Crystal	Space group	Case	Method	Remark	Volume [Å³ per atom]	observed
tetragonal CoAg	P4/nmm, tetragonal	-	GGA-PBE	-	14.5	-
Sc2TaBiN4	P-6m2	-1.5% uniaxial strain along [1-100]	GGA-PBE	-	12.3	-
tetragonal BaSnTi2O6	P4mm, tetragonal	-	GGA-PBE	-	13.9	-
tetragonal Mn3NiAs	P4/mmm, tetragonal	-	GGA-PBEsol	not the ground state	16.8	-
Sc5FeN6	P-3m1	-	GGA-PBE	doubtful	10.8	-
Ag3VO4	I-42m	-	r²SCAN	-	15.2	Ag3VO4 (C2/c): volume = 14.55 Å³/atom (153 K, diffraction)
orthorhombic ScNbO4	Cmmm, orthorhombic	-	MACE-MPA-0 (machine-learned potential)	-	12.3	-
HfSi	Cmmm	-	r²SCAN	-	17.5	HfSi (Pnma): volume = 16.97 Å³/atom (diffraction)
tetragonal In2CdO4	I4/mmm, tetragonal	4 GPa	GGA-PBEsol	-	12.7	In2CdO4 (Fd-3m) at ambient pressure: volume = 13.75 Å³/atom (diffraction)
TaMo2Cu2Al6	Cm	-1.6% biaxial strain in the (001) plane	GGA-PBE	-	14.8	-
Bi-V	-	0.5 GPa	SCAN	-	30.0	Bi (R-3m) at ambient pressure: volume = 35.07 Å³/atom (78 K, diffraction)
L12 Pt3Ga	Pm-3m	+1.5% uniaxial strain along [111]	GGA-PBEsol	-	14.8	unstrained Pt3Ga (P4/mbm): volume = 14.76 Å³/atom (diffraction)
orthorhombic TiVSi4	Amm2, orthorhombic	+1.2% biaxial strain parallel to (001)	PET-MAD-S 1.6 (machine-learned potential)	-	13.6	-
BiTe	Fm-3m	-	SCAN	-	33.2	volume = 33.85 Å³/atom (diffraction)
orthorhombic Mn6GaAl	Cmmm, orthorhombic	+2.4% biaxial strain parallel to (001)	GGA-PBEsol	-	12.4	-
MgCd4O5	Cm	+2% uniaxial strain along [010]	PET-OMAD-S+D3(BJ) (machine-learned potential)	-	14.9	-
cubic Ca2NiWO6	Fm-3m, cubic	-	GGA-PBEsol	-	11.6	Ca2NiWO6 (P21/c): volume = 11.50 Å³/atom (diffraction)
tetragonal Ba2SbTaO6	P4/mmm, tetragonal	-	GGA-PBEsol	-	14.9	-
tetragonal RhCoAl2	P4/mmm, tetragonal	-	SevenNet-0 (machine-learned potential)	-	12.7	-
trigonal In3NP2	P3m1, trigonal	-	r²SCAN	-	22.2	-
cubic AuAgGa2	Fm-3m, cubic	12 GPa	GGA-PBE	-	16.1	-
hexagonal WMoSe2Te2	P-6m2, hexagonal	-0.5% biaxial strain parallel to (0001)	rev-vdW-DF2	-	22.7	-
hexagonal ZrCrTl	P63/mmc, hexagonal	-	GGA-PBE	-	20.3	-
rhombohedral YFe3	R-3m, rhombohedral	+0.75% axial strain in the [0001] direction	CHGNet 0.3.0 (machine-learned potential)	-	15.4	-